r²SCAN run on InYCs2I6 (P4/mmm) finished: density of states within about 0.2 eV of the Fermi level = 0.103 states/eV per atom
DFT-LDA run on InSbO4 (Cmmm) finished: volume = 12.4 Å³ per atom
HSE run on Mg2Ta2O7 (C2/m), -1.5% uniaxial strain along [100] finished: calculated band gap = 5.43 eV
TM run on In2ScS4 (Imma), +4.5% shear strain between [100] and [001] finished: density of states within about 0.4 eV of the Fermi level = 0.409 states/eV per atom
r²SCAN run on Hg3Zn3S5Se (P1) finished: energy of formation = -0.56 eV per atom
EAM (force field) run on HfGa2-type Al2Ti, +1.5% biaxial strain in the (001) plane finished: energy relative to the unstrained cell = 3.535 meV/atom, mean in-plane stress, positive in tension = 2.169 GPa
GGA-PBEsol run on Pt3CoLa2Ge4 (P-4m2), spins alternating (110) planes finished: calculated band gap = 0.00 eV
HSE run on La4AsTe3 (Cmmm) finished: lowest optical phonon at the zone centre (negative if imaginary) = 56.38 cm⁻¹
rev-vdW-DF2 run on MnCa2Br6 (R-3) finished: elastic constant C44 = 5.49 GPa, largest spin moment on one atom = 4.401 μB, Poisson's ratio (Hill average) = 0.271
DFT-LDA run on Cr3TaS8 (R-3m), spins parallel finished: net moment = 0.55 μB per atom
r2SCAN+rVV10 run on Bi2MnSr (I-4m2) finished: largest spin moment on one atom = 4.265 μB [observed: Bi2MnSr (I4/mmm): ordered moment = 3.75 μB (single crystal, for Mn, 10 K, single-crystal neutron diffraction)]
MACE-MPA-0 (machine-learned potential) run on Sn2Ir (I4/mcm) finished: volume = 20.2 Å³ per atom [observed: Sn2Ir (Fm-3m): volume = 21.22 Å³/atom (diffraction)]